rev-vdW-DF2 run on MoTaSe₃Te (P3m1) finished: volume = 22.5 Å³/atom
PBE+U run on ZnGd₂SrSe₅ (I4/mcm) finished: net magnetic moment = 0.00 μB/atom
hybrid DFT (HSE06) run on SbAlSe₂Te, 2D form (remark: doubtful) finished: electron affinity = 4.07 eV
DFT (r2SCAN) run on TaTiBa₂O₆ (P4/mmm), -3% biaxial strain in (001), no Poisson relaxation finished: density of states within about 0.2 eV of the Fermi level = 0.196 states/eV per atom
B3LYP run on Ag₂KPS₄ (I4̄2m), (100)-plane biaxial strain: +1% finished: calculated smallest direct gap = 3.196 eV
PBEsol+U run on NbTaO₅ (P2/m) finished: volume = 12.3 Å³/atom
DFT-PBEsol run on NbTa₂N₃ (P3) finished: density of states within about 0.4 eV of the Fermi level = 0.120 states/eV per atom
DFT (LDA) run on Hf₂CaBaO₆ (Pmm2) finished: formation energy = -3.83 eV/atom
HSE06@PBE run on ordered Mg₀.₅Zn₀.₅O (P3m1), uniaxial strain ε = -1.6% along [112̄0] finished: calculated smallest direct gap = 3.433 eV; vs measured: Mg0.5Zn0.5O (alloy, P63mc): band gap = 4.5 eV (film)
BLYP run on GaLaO₃ (I4/mcm) finished: calculated band gap = 3.22 eV; vs measured: GaLaO3 (Pnma): band gap = 4.4 eV
DFT-PBE run on Hf2InC MAX phase (P63/mmc) finished: density of states within about 0.2 eV of the Fermi level = 0.251 states/eV per atom
PET-MAD-S 1.6 (machine-learned potential) run on W2MoO9 (P-3m1), -0.75% biaxial strain in the (0001) plane finished: volume = 13.6 Å³/atom
DFT-PBE run on ordered W₀.₅Mo₀.₅O₃ (P4/n), ε = -2.25% along [100], all other strain components zero finished: calculated band gap = 0.86 eV
DFT-PBE run on CuCdCl₄ (I4̄) finished: net magnetic moment = 0.16 μB/atom
GLLB-SC run on B3NP2 (Imm2), +3% biaxial strain in the (100) plane, other dimensions held finished: mean electron effective mass = 0.37 m_e
DFT-PBE run on IrMoO4 (Cmmm) (remark: not the ground state) finished: formation energy = -1.31 eV/atom